{"formula": "thortveitite-type Ca2As2O7(110) slab", "case": "thickness t = 5.5 Å", "xc": "HISS", "remark": "doubtful: the cells may differ in a second way, such as a distortion that only some of them made, so their differences needn't come from the stated change", "ionization potential (IP) [eV]": 8.65}
{"formula": "h-GaTe", "xc": "r2SCAN+D3(BJ)", "lattice parameter a [angstrom]": 4.069, "c-axis lattice parameter [angstrom]": 17.01, "experiment": "a = 4.06, c = 16.96 Å (GaS type)"}
{"formula": "Fe6NiGaN2", "sg": "Fm-3m, no. 225", "case": "neutral antisite Ni on the Ga sublattice, vs. pure elements, 40 atoms/cell", "xc": "r2SCAN", "defect formation enthalpy ΔHf [eV]": 0.03}
{"formula": "InGa2AlP4", "sg": "Pmm2, no. 25", "case": "Pb incorporated on the In sublattice, substitution level 1/4", "xc": "HSE06", "computed largest Eg near the Fermi energy [eV]": 1.031, "computed HOMO-LUMO energy gap ΔEHL [eV]": 0.000}
{"formula": "WP2", "sg": "C2/m, no. 12", "case": "Nb incorporated on the W sublattice, substitution level 1/12", "xc": "r2SCAN", "substitutional energy [eV]": -1.02}
{"formula": "Zr5Si3N", "sg": "P63/mcm", "xc": "v2-sregTM", "density of states N(E) averaged over approximately EF ± 0.4 eV [states/eV per atom]": 0.439}
{"formula": "PbCu2O2", "sg": "I4_1/amd, no. 141", "xc": "RS-DDH", "computed electronic band gap [eV]": 1.48, "experiment": "PbCu2O2 (C2/c): band gap 1.7 eV (powder, optical measurement)"}
{"formula": "Ti4Rh4AsP3", "sg": "P-43m, no. 215", "xc": "HSE06", "K0 [GPa]": 192}
{"formula": "Rb2CrCl4(100) slab", "sg": "I4/mmm, no. 139", "case": "thickness t = 12.4 Å", "xc": "PBEsol", "remark": "doubtful", "WF [eV]": 3.46}
{"formula": "Mg2PbF6", "sg": "P-31m, no. 162", "case": "neutral Mg interstitial, vs. pure elements, 27 atoms/cell", "xc": "r2SCAN", "defect formation enthalpy ΔHf [eV]": 0.91}
{"formula": "IrRhNi2(100) slab", "sg": "I-4m2, no. 119", "case": "thickness t = 3.6 Å", "xc": "HISS+SOC", "density of states N(E) averaged over approximately EF ± 0.2 eV [states/eV per atom]": 0.482}
{"formula": "CuAl5", "sg": "Pmmm, no. 47", "xc": "mBEEF", "computed electronic band gap [eV]": 0.00}
{"formula": "TiTaNbIr", "sg": "F-43m, no. 216", "case": "neutral Ti-site vacancy, supercell size: 32 atoms", "xc": "LDA", "density of states N(E) averaged over approximately EF ± 0.4 eV [states/eV per atom]": 0.834}
{"formula": "In4GaAl3P8", "sg": "Pm", "xc": "r2SCAN", "lattice parameter a [angstrom]": 6.960, "b-axis lattice constant [angstrom]": 4.021, "c-axis lattice parameter [angstrom]": 13.37}
{"formula": "Zr4Co7Ge6", "sg": "Im-3m, no. 229", "case": "Al incorporated on the Co sublattice (6-fold site), substitution level 1/14", "xc": "rMS-RPBEl", "density of states N(E) averaged over approximately EF ± 0.4 eV [states/eV per atom]": 0.643}
{"formula": "Mg4CdZnSe6", "sg": "P2/m, no. 10", "case": "neutral Cd-site vacancy, vs. pure elements, 48 atoms/cell", "xc": "PBEsol", "defect formation enthalpy ΔHf [eV]": 2.48}
{"formula": "CsHgAlF6", "sg": "P312, no. 149", "case": "neutral interstitial H atom, supercell size: 27 atoms", "xc": "LDA", "remark": "doubtful", "net μ_spin per cell [Bohr magnetons]": 0.000, "max. atomic spin moment ms [Bohr magnetons]": 0.000}
{"formula": "CrMn2Ga", "sg": "Fm-3m", "case": "neutral Mn vacancy, 32-atom cell, from the pure elements", "xc": "SevenNet-0 (machine-learned potential)", "defect formation enthalpy ΔHf [eV]": 0.75}
{"formula": "D03 Fe3Si", "xc": "PBEsol", "magnetization M [μB per atom]": 1.18, "experiment": "saturation moment per atom 1.2 μB (saturation magnetization)"}
{"formula": "Ti2In2N", "sg": "R-3m", "xc": "PBEsol", "mean atomic volume [Å^3/atom]": 16.1}
{"formula": "Rb3AuSn4(100) slab", "sg": "Pmmn, no. 59", "case": "thickness t = 14.1 Å", "xc": "HSE06", "ionization potential (IP) [eV]": 3.29}
{"formula": "Ti6NbMoC4", "sg": "R3m", "case": "neutral Nb-on-Ti antisite (site 2 of 2), 24-atom cell, from the pure elements", "xc": "PBEsol", "defect formation enthalpy ΔHf [eV]": 0.36}
{"formula": "TiZr2TaSe8", "sg": "C2/m, no. 12", "xc": "optB88-vdW", "density of states N(E) averaged over approximately EF ± 0.4 eV [states/eV per atom]": 0.391}
{"formula": "AgCu4Al3", "sg": "Pmma", "case": "neutral B interstitial, 32-atom cell, from the pure elements", "xc": "LDA", "remark": "doubtful: it includes the strain energy of another functional's geometry", "defect formation enthalpy ΔHf [eV]": 2.22}
{"formula": "Rb4IrO4(100) slab", "sg": "I4/m, no. 87", "case": "thickness t = 12.2 Å", "xc": "r2SCAN", "remark": "not the ground state", "magnetization M [μB per atom]": 0.33}
{"formula": "Ra2SrPtO6(110) slab", "sg": "Fm-3m, no. 225", "case": "thickness t = 6.1 Å", "xc": "PET-MAD-S 1.6 (machine-learned potential)", "surface energy σ [J m⁻²]": 1.13}
{"formula": "TiSi2", "sg": "P3212", "case": "Sn substituting for Si, 1 in 18", "xc": "LDA", "remark": "doubtful: it includes the strain energy of another functional's geometry", "substitutional energy [eV]": 1.33}
{"formula": "NbW3", "sg": "Fm-3m, no. 225", "xc": "PET-OMAD-S (machine-learned potential)", "wavenumber of the lowest-lying optical phonon at the Brillouin zone centre (negative if imaginary) [cm⁻¹]": 161.5}
{"formula": "InGaAl2N4(010) slab", "sg": "C2/m, no. 12", "case": "thickness t = 4.5 Å", "xc": "PET-OMat-S (machine-learned potential)", "surface energy σ [J m⁻²]": 2.10}
{"formula": "MnFe2Al", "sg": "I4/mmm", "case": "Ir substituting for Fe, 1 in 16", "xc": "PBEsol", "remark": "doubtful", "net μ_spin per cell [Bohr magnetons]": 0.001, "max. atomic spin moment ms [Bohr magnetons]": 2.229}
{"formula": "MgAuIn", "sg": "F-43m", "case": "(110) surface, 11.4 Å film", "xc": "TASK", "computed electronic band gap [eV]": 0.00}
{"formula": "ZrPdAg", "sg": "P4/nmm, no. 129", "case": "vanadium incorporated on the Zr sublattice, substitution level 1/8", "xc": "SOGGA", "density of states N(E) averaged over approximately EF ± 0.4 eV [states/eV per atom]": 0.585}